Calculated properties

Hf4Pt3NiGe4 in R3m
functional: SCAN
formation energy from the elements: -1.17 eV per atom

Cd2ZnCl6 in C2/m, +1.6% biaxial strain parallel to (010)
functional: optB86b-vdW
remark: doubtful
direction-averaged hole mass m_h (harmonic mean): 2.304 m_e

Ga2AlAs3 in Imm2, +2% biaxial strain parallel to (001)
functional: PBEsol
a: 4.091 Å
b-axis length: 12.27 Å
lattice constant c: 5.557 Å
ρ: 4.659 g/cm³
⟨d_NN⟩: 2.469 Å
minimum first-shell coordination distance d_min of As: 2.468 Å

Mn3GaN in Pm-3m, +1.5% biaxial strain parallel to (001)
functional: MACE-MPA-0 (machine-learned potential)
energy difference ΔE with respect to the unstrained lattice: 3.741 meV per atom
average in-plane stress (tensile positive): 3.543 GPa

AgInTe2 in R-3m
functional: LDA (VWN)
density of states N(E) averaged over approximately E_F ± 0.2 eV: 0.555 states/eV per atom
average Fermi velocity: 6.476 10⁵ m/s

ordered Ga0.5Al0.5Sb in P3m1
functional: PET-OMat-S (machine-learned potential)
formation energy from the elements: -0.14 eV per atom

ZrPt3Si3Ge in Pm, -1% biaxial strain parallel to (001)
functional: LAK
calculated band gap: 0.00 eV

Ni3PtSi4 in Pm, +2.4% uniaxial deformation along [001]
functional: r2SCAN
density of states N(E) averaged over approximately E_F ± 0.2 eV: 0.305 states/eV per atom
energy difference ΔE with respect to the unstrained lattice: 3.580 meV per atom
uniaxial stress (tension positive): 3.728 GPa

ZrMoN2 in P-3m1, in the unit cell of NbMoN2
functional: LDA
calculated band gap: 0.00 eV

Cu2WS4, two-dimensional crystal, in-plane strain: +2%, biaxial
functional: HSE06
E_vac − E_VBM: 6.46 eV

Sc7AlN8 in C2/m, -2.4% uniaxial strain along [100]
functional: SevenNet-0 (machine-learned potential)
energy difference ΔE with respect to the unstrained lattice: 5.287 meV per atom
uniaxial stress (tension positive): -6.590 GPa

Ni2Cu3 in C2/m
functional: PBEsol
a: 8.261 Å
b-axis length: 2.485 Å
lattice constant c: 6.094 Å
ρ: 9.395 g/cm³
⟨d_NN⟩: 2.455 Å
conventional unit-cell parameter β: 119.5 °

Al3AsP2 in P3m1
functional: LDA
K_0: 84 GPa

KYF4 in R-3m, strained +4.5% in shear between [0001] and [1-100]
functional: HSE06@PBE
calculated E_g (direct): 9.215 eV

TiMoC in P3m1
functional: RPBE
remark: doubtful: it includes the strain energy of another functional's geometry
formation energy from the elements: -0.47 eV per atom

SnZnGe2N4 in Cm
functional: PBEsol
formation energy from the elements: 0.05 eV per atom

Hf4NbN5 in I4/mmm
functional: optB88-vdW
calculated band gap: 0.00 eV

ordered Si2.5Ge1.5C in I-4m2
functional: PBE
a: 3.571 Å
lattice constant c: 25.98 Å
ρ: 3.833 g/cm³
⟨d_NN⟩: 2.155 Å
minimum first-shell coordination distance d_min of Si: 2.039 Å
maximum distance from Si to its first-shell neighbors: 2.326 Å

GeSiCSn in P3m1
functional: PBEsol
formation energy from the elements: 0.43 eV per atom

GaB3N2P2 in Amm2, pressurized to 3 GPa
functional: PBEsol
maximum distance from N to its first-shell neighbors: 1.872 Å
volume change: -1.720 %

Ta5VN6 in Cm
functional: PBEsol
formation energy from the elements: -1.29 eV per atom

InScS3 in P63/mmc
functional: PBEsol
formation energy from the elements: -1.12 eV per atom

Mo4S4SeTe3 in Pm
functional: PBE+D3(BJ)
effective mass of electrons: 0.67 m_e

PdCuIn in P3m1
functional: LDA
formation energy from the elements: -0.27 eV per atom

InAl5N6 in P3m1, pressurized to 10 GPa
functional: PBEsol
volume change: -4.743 %

CaZn2NSb in Pmmm, pressurized to 3 GPa
functional: SevenNet-0 (machine-learned potential)
remark: doubtful: it relaxed to a cell whose proportions differ from the given one's by over 8%
volume: 17.6 A^3/atom

TaSbO5 in I4mm
functional: HSE06@PBE
calculated E_g (direct): 3.768 eV

Ba2FeNbO6 in P4/mmm, relaxed from orthorhombic Amm2
functional: SCAN
density of states N(E) averaged over approximately E_F ± 0.2 eV: 0.150 states/eV per atom
spin polarization near the Fermi level: -55.53 %
largest on-site spin moment: 4.003 μB

SnGa4Se7 in Pc, -0.5% uniaxial deformation along [001]
functional: r2SCAN
maximum distance from Sn to its first-shell neighbors: 3.089 Å
strain averaged over the two transverse directions: 0.106 %

W2MoCrN4 in Cm, +1.5% biaxial strain parallel to (100)
functional: PBEsol
remark: doubtful
density of states N(E) averaged over approximately E_F ± 0.2 eV: 0.504 states/eV per atom

Li2NiAlO4 in C2/m
functional: PBEsol
net magnetic moment μ: 0.12 Bohr magnetons per atom

marcasite FeS2 in Pnnm, +1.6% uniaxial strain along [001]
functional: LDA
a: 4.321 Å
b-axis length: 5.303 Å
lattice constant c: 3.380 Å
ρ: 5.144 g/cm³
⟨d_NN⟩: 2.180 Å
minimum first-shell coordination distance d_min of Fe: 2.180 Å
expt.: FeS2 (Pnnm): a = 4.445, b = 5.425, c = 3.386 Å (diffraction, on the paper's own axes); unstrained FeS2 (marcasite, Pnnm): density 4.887 g/cm³ (specific gravity)